| formula | symmetry | system | measured | theory | remark | result |
|---|---|---|---|---|---|---|
| trigonal KInW2O8 (potassium indium tungstate) | P-3m1 | - | - | evGW0@r2SCAN | - | calculated lowest direct bandgap 7.242 eV |
| orthorhombic AgC4InN2P2 | Cmm2 | - | - | r²SCAN | - | calculated lowest direct bandgap 3.613 eV |
| orthorhombic PSF3 (thiophosphoryl fluoride) | Pmn2_1 | external pressure of 1.5 GPa | - | rVV10 | - | calculated lowest direct bandgap 4.118 eV |
| Ga2AlBP4 | Amm2 | - | - | HSE06 | - | calculated lowest direct bandgap 1.683 eV |
| indium vanadate-V | - | (001)-plane biaxial strain: +1.5% | - | AM05 | - | calculated lowest direct bandgap 1.649 eV |
| Cu2HgSnSe2Te2 | Fmm2 | -0.5% uniaxial strain along [010] | - | HSE06 | doubtful | calculated lowest direct bandgap 0.236 eV |
| BaCa3O4 | P4/mmm | - | - | CAM-B3LYP+SOC | - | calculated lowest direct bandgap 6.410 eV; Voigt–Reuss–Hill shear modulus 58.87 GPa; polycrystalline Young's modulus (Hill) 146.6 GPa; C11 178.3 GPa; C12 58.08 GPa; C13 54.98 GPa |
| monoclinic Au2Cs2Te4Th | C2/m | - | - | HSE06 | - | calculated lowest direct bandgap 1.412 eV |
| orthorhombic ordered Ga0.8Al0.2P | Imm2 | - | - | r2SCAN0 | - | calculated lowest direct bandgap 3.212 eV |
| hexagonal CdNaSb | P6_3/mmc | - | - | LC-ωPBE | - | calculated lowest direct bandgap 5.031 eV |
| tetragonal ordered MgSn0.5Ge0.5As2 | I-4 | - | - | r²SCAN | - | calculated lowest direct bandgap 1.105 eV |
| orthorhombic ordered In0.25Ga0.25Al0.5N | Pmm2 | - | - | B3PW91 | - | calculated lowest direct bandgap 3.362 eV |
| hexagonal AlRbSi | P6_3/mmc | constrained to the KAlSi lattice | - | revPBE0 | - | calculated lowest direct bandgap 1.741 eV |
| tetragonal AlNbO4 (aluminum niobate) | I-4m2 | (001)-plane biaxial strain: +2% | - | PBEsol | - | calculated lowest direct bandgap 1.996 eV |
| trigonal HfS6TiZr | P3m1 | under uniaxial strain of +0.75% in the [11-20] direction | - | HSE06+D3(BJ) | doubtful | calculated lowest direct bandgap 1.032 eV; E_strain 0.524 meV atom⁻¹; uniaxial stress (+ tensile, − compressive) 1.117 GPa |
| orthorhombic Na2PtSe2 | Cmc2_1 | under uniaxial strain of +2.4% in the [010] direction | - | r2SCAN+rVV10 | - | calculated lowest direct bandgap 1.662 eV |
| cubic Cd6HfO8 | Fm-3m | constrained to the Ca6HfO8 lattice | - | HSE06 | - | calculated lowest direct bandgap 1.410 eV |
| trigonal ordered Ga0.25Al0.75N | P3m1 | under uniaxial strain of +1.2% in the [0001] direction | Ga0.25Al0.75N (alloy, wurtzite, P63mc): band gap 5.25 eV (film, 300 K, deep-UV photoluminescence) | DD-r2SCANH | - | calculated lowest direct bandgap 5.336 eV |
| tetragonal ZnIn2Se4 (zinc indium selenide) | P-42m | (001)-plane biaxial strain: -2% | unstrained ZnIn2Se4 (alloy, I-42m): smallest direct gap 1.82 eV | r2SCAN+D4 | - | calculated lowest direct bandgap 1.477 eV |
| monoclinic ordered Cd0.25Mg0.75Se0.5S0.25Te0.25 | Cm | - | - | vdW-DF3-opt1 | - | calculated lowest direct bandgap 1.552 eV |
| monoclinic ordered Ga0.2In0.8As | Cm | - | Ga0.2In0.8As (alloy, F-43m): band gap 0.51 eV (film, 300 K, direct, epitaxial single crystal on (100) GaAs, n = 1e17 to 1e18 cm-3, electroreflectance) | HISS | - | calculated lowest direct bandgap 0.899 eV; hole conductivity effective mass (directional harmonic mean) 0.126 m₀ |
| rhombohedral TlAsF6 (thallium hexafluoroarsenate) | R-3 | (11-20)-plane biaxial strain: +3% | - | HSE06 | - | calculated lowest direct bandgap 6.454 eV |
| NaGaH | R-3m | - | - | HSE06 | - | calculated lowest direct bandgap 0.402 eV |
| rhombohedral SrZnO2 (strontium zinc oxide) | R-3m | - | SrZnO2 (Pnma): band gap 3.95 eV (nanostructure, optical absorption edge) | HSE06 | - | calculated lowest direct bandgap 4.102 eV |
| bismuthinite (bismuth(III) sulfide) | Pnma | - | Bi2S3 (Pnma): smallest direct gap 1.7 eV (electrodeposited film) | DD-RSH-CAM+SOC | - | calculated lowest direct bandgap 1.495 eV |
| rhombohedral InSb3SeTe5 | R3m | constrained to the BiSb3SeTe5 lattice | - | vdW-DF2 | - | calculated lowest direct bandgap 0.315 eV |
| half-Heusler FeSbTa | F-43m | (111)-plane biaxial strain: +2.4% | - | HSE06 | - | calculated lowest direct bandgap 2.366 eV |
| orthorhombic Sb4Se3 | Pnma | - | - | N12-SX | - | calculated lowest direct bandgap 1.965 eV |
| rhombohedral Al2Ca3Te6 | R3 | - | - | r2SCAN+rVV10 | - | calculated lowest direct bandgap 1.223 eV |
| rhombohedral Cl6CsNa2Rh | R-3 | external pressure of 2 GPa | - | r²SCAN | - | calculated lowest direct bandgap 2.386 eV |
| tetragonal ordered MgSe0.5Te0.5 | I-42d | (100)-plane biaxial strain: +0.75% | - | evGW0@PBEsol | - | calculated lowest direct bandgap 3.611 eV |
| trigonal Al2InN3 | P3m1 | [0001] axis strained by +3%, remaining dimensions unchanged | - | GLLB-SC | - | calculated lowest direct bandgap 1.981 eV |